DFT results

Q: What does MACE-MPA-0 (machine-learned potential) give for trigonal ZrTiMoN3 (space group P3m1)?
A: The cell volume per atom is 10.8 A^3/atom.

Q: What does PET-OMat-S (machine-learned potential) give for tetragonal RuFeSi4 (space group P4/mmm)?
A: The cell volume per atom is 14.0 A^3/atom.

Q: What does AM05 give for orthorhombic GaAlNAs (space group Pmm2)?
A: The cell volume per atom is 16.0 A^3/atom.

Q: What does SevenNet-0 (machine-learned potential) give for cubic LiLu2Pt (space group Fm-3m)?
A: The cell volume per atom is 20.4 A^3/atom.

Task: estimate the DFT-PBEsol result for orthorhombic Cd3SbAs (space group Cmme) (under 1.5 GPa).
Answer: cell volume per atom 26.4 A^3/atom

Task: estimate the DFT-PBEsol result for orthorhombic TaNbC2 (space group Pmm2).
Answer: cell volume per atom 11.3 A^3/atom

Task: estimate the DFT-PBEsol result for MnCoPdNi (space group Pmmm).
Answer: cell volume per atom 12.0 A^3/atom

Task: estimate the DFT-PBE result for HfC (space group P63mc) (-0.5% biaxial strain in the (0001) plane).
Answer: cell volume per atom 15.7 A^3/atom

Q: What does PET-OMat-S (machine-learned potential) give for C14 ScRu2 (+1.5% biaxial strain parallel to (10-10))?
A: The cell volume per atom is 16.6 A^3/atom.

Task: estimate the DFT-r2SCAN result for hexagonal La2O3 (space group P6/mmm).
Answer: cell volume per atom 22.9 A^3/atom
In the lab, La2O3 (Ia-3) shows a volume of 18.62 Å³/atom (diffraction).

Task: estimate the DFT-PBEsol result for TaWN2 (space group Cm) (+1.6% biaxial strain in the (001) plane).
Answer: cell volume per atom 12.2 A^3/atom

Q: What does DFT (LDA) give for CrFeCl4 (space group Cm)?
A: The cell volume per atom is 19.1 A^3/atom.